## Fr3RbNa2BiAs [P3m1]
r2SCAN meta-GGA results
average volume per atom: 46 Å³/atom

## BaPrAlO4 [I4mm]
GGA-PBEsol results
average volume per atom: 13 Å³/atom

## C₈H₁₀ClNO [P1̄]
rVV10 results
average volume per atom: 9 Å³/atom

## Sn2Si3 [Imma]
MACE-MPA-0 (machine-learned potential) results
average volume per atom: 26 Å³/atom

## tiemannite (HgSe)
DFT-LDA results
average volume per atom: 28 Å³/atom
measured: volume = 28.15 Å³/atom (diffraction)

## Ba₂SnSe₂S₂ [P2₁/m]
GGA-PBEsol results
average volume per atom: 30 Å³/atom

## Ag₅Ga₃ [C2/m]
GGA-PBEsol results
average volume per atom: 16 Å³/atom

## SnTiCl6 [Fm-3m]
DFT-LDA results
average volume per atom: 32 Å³/atom

## Ti₄GaSn [P6̄m2]
SevenNet-0 (machine-learned potential) results
average volume per atom: 17 Å³/atom

## Zr₈W [I4/mmm], -0.5% biaxial strain in the (001) plane
PET-MAD-S 1.6 (machine-learned potential) results
average volume per atom: 22 Å³/atom

## HfGe₂ [Cmcm]
PET-OMat-S (machine-learned potential) results
average volume per atom: 18 Å³/atom
measured: volume = 18.03 Å³/atom (diffraction)

## Mn2SbBi [R-3m]
HSE06 hybrid DFT results
average volume per atom: 24 Å³/atom

## Fe₇SnAl₄ [P3̄m1]
r2SCAN meta-GGA results
remark: doubtful
average volume per atom: 13 Å³/atom

## RuCoNi2Si8 [R-3m]
GGA-PBEsol results
average volume per atom: 13 Å³/atom

## BaSrSc₄O₈ [F4̄3m]
r2SCAN meta-GGA results
average volume per atom: 15 Å³/atom

## Sb₃Se₂S₂ [C2/m]
GGA-PBEsol results
average volume per atom: 28 Å³/atom

## C₈H₄P₂ [P2₁/c]
r2SCAN+D3(BJ) results
remark: doubtful: it relaxed to a cell whose proportions differ from the given one's by over 8%
average volume per atom: 14 Å³/atom

## Cu₂ZnGeTe₄ [C2]
r2SCAN meta-GGA results
average volume per atom: 27 Å³/atom

## TiNi6Pb [P4/mmm]
WC results
average volume per atom: 12 Å³/atom

## Ni₂AuSn₄ [R3̄m], at 16 GPa
r2SCAN meta-GGA results
average volume per atom: 18 Å³/atom

## Cd₂Zn₃S₃Se₂ [R3m]
SevenNet-l3i5 (machine-learned potential) results
average volume per atom: 24 Å³/atom

## Zn₃In₂Se₆ [R3]
HSE06 hybrid DFT results
average volume per atom: 26 Å³/atom

## BaCu₂TiS₄ [I222], at 3 GPa
HSE06 hybrid DFT results
average volume per atom: 21 Å³/atom

## Pb₅ZnSe₆ [C2/m]
r2SCAN meta-GGA results
average volume per atom: 28 Å³/atom

## Pt₂ZnIn₂ [P3̄m1], at 8 GPa
rVV10 results
average volume per atom: 19 Å³/atom

## IrCo₃Al₄ [P4/mmm]
PET-OMat-S (machine-learned potential) results
average volume per atom: 12 Å³/atom

## BaMoSbO6 [P-31c]
PET-OMat-S (machine-learned potential) results
average volume per atom: 16 Å³/atom

## cubic NaTaO₃ [Pm3̄m]
r2SCAN meta-GGA results
average volume per atom: 12 Å³/atom
measured: volume = 12.15 Å³/atom (diffraction)

## LaPt₂Si₂ [I4/mmm]
GGA-PBEsol results
average volume per atom: 18 Å³/atom

## Cr₂Mn [C2/m], +3% biaxial strain in the (010) plane
r2SCAN meta-GGA results
average volume per atom: 11 Å³/atom

## BiOF [R3̄m]
HSE06 hybrid DFT results
average volume per atom: 16 Å³/atom
measured: BiOF (P4/nmm): volume = 14.57 Å³/atom (diffraction)

## KIrS₂ [P3̄m1]
r2SCAN meta-GGA results
average volume per atom: 20 Å³/atom